Computed values

- CuPS3 (P4_2/mnm, No. 136), at 2 GPa: HSE06 theoretical band gap 2.31 eV; vs experiment: CuPS3 (P42/mnm) at ambient pressure: band gap = 2.2 eV (298 K, UV-vis diffuse reflectance)
- La3Cu4Ga4 (I-43m, No. 217): LDA density of electronic states g(E) within roughly 0.4 eV on either side of the Fermi level 0.528 states/eV per atom
- BaAgPO4 (I-4, No. 82): PBEsol mean atomic volume 18.5 A^3/atom
- MgCd3Te4 (Pmm2, No. 25): PET-OMat-S (machine-learned potential) ΔE relative to the I-42m configuration 0.149 meV per atom
- Ba4Zr3TiO12 (P4/mmm, No. 123): PBEsol (remark: doubtful) hole effective mass (harmonic mean over directions) 1.392 m₀
- SnHgZn2Te2Se2 (P1, No. 1): MACE-MPA-0 (machine-learned potential) (remark: without LO-TO splitting) highest Γ-point phonon frequency 197 cm^-1
- BaPd2O4 (P2_1/m, No. 11): r²SCAN mean atomic volume 14.5 A^3/atom
- TiWMoSe6 (P3m1, No. 156): r²SCAN+rVV10 bulk modulus K 47 GPa
- Rb2Ag2HfSe4 (C222): revTPSS m_e* 0.33 m₀
- ZrB (zirconium monoboride) (Pnma, No. 62): PET-MAD-S 1.6 (machine-learned potential) bulk modulus K 145 GPa
- Ba2InBiO6 (P4/mmm, No. 123), P4/mmm-ordered, unlike-pair fraction 33%: PET-OMat-S+D3(BJ) (machine-learned potential) ΔE relative to the Fm-3m configuration 29.70 meV per atom
- Ca3HfSnO7 (I4mm, No. 107): MACE-MPA-0 (machine-learned potential) mean atomic volume 14.0 A^3/atom